Calculated properties

In experiments on unstrained SbNbO4 (Pna21), the band gap is 3.1 eV (powder, diffuse reflectance). At the HSE level, orthorhombic SbNbO4 in Cmc2_1 (ε_biax = -0.8% in the (001) plane) shows a calculated energy band gap of 3.33 eV.

At the optB88-vdW level, trigonal Si2GeSn in P3m1 (1 GPa) shows a mean atomic volume of 24.3 Å³ per atom.

According to GGA-PBEsol, orthorhombic Ca2Pd2CoNiP4 in C222 has a magnetization M of 0.10 Bohr magnetons per atom.

At the HSE level, trigonal Ba2SrZn2 in P-3m1 shows a calculated energy band gap of 0.00 eV.

At the HSE06+D3(BJ) level, trigonal Sn3SeS5 in P3m1 shows a frequency of the lowest Γ-point optical mode (negative values denote imaginary frequencies) of 26.49 cm⁻¹.

At the r²SCAN level, orthorhombic Cd3SSe2 in Cmc2_1 (constrained to the Hg3SSe2 lattice) shows a calculated minimum direct energy gap of 1.203 eV.

At the GGA-PBEsol level, hexagonal WPt5 in P-62m (1.5 GPa) shows a calculated energy band gap of 0.00 eV.

At the PET-MAD-S 1.6 (machine-learned potential) level, tetragonal ZnBeSi2As4 in I-4 shows a bulk elastic modulus of 74 GPa.

At the PET-OMAD-S (machine-learned potential) level, TaRu2Ti in Fm-3m shows a bulk elastic modulus of 231 GPa.

According to r²SCAN+SOC, tetragonal CrO in P4_2/mmc (remark: not the ground state) has a magnetization M of 1.69 Bohr magnetons per atom.

At the optPBE-vdW level, monoclinic NiAgO2 in P2/m shows a near-Fermi-level density of states (DOS, window half-width ≈ 0.4 eV) of 0.496 states/eV per atom.

At the vdW-DF2 level, monoclinic GeSi2C3 in Cm (ε_biax = +2% in the (001) plane) shows an E_strained − E_unstrained of 11.29 meV per atom and a ⟨σ_∥⟩ (tension positive) of 7.321 GPa.

At the r²SCAN+D3(BJ)-ATM level, cubic TiIrZnAl in F-43m shows an electron effective mass m* of 1.30 m_e.

At the HSE level, CsCl-type PdIn (uniaxial strain ∥ [111]: +1.5%) shows a mean atomic volume of 17.6 Å³ per atom.

According to GGA-PBEsol, tetragonal CdAs2 in I4_122 (uniaxial strain ∥ [001]: +0.8%) (remark: without LO-TO splitting) has a highest phonon wavenumber at q = 0 (without LO–TO splitting) of 251 cm⁻¹.

According to GFN1-xTB (tight binding), orthorhombic SnSi in Amm2 has a maximum zone-centre phonon frequency ω_max of the modelled cell of 474.1 cm⁻¹.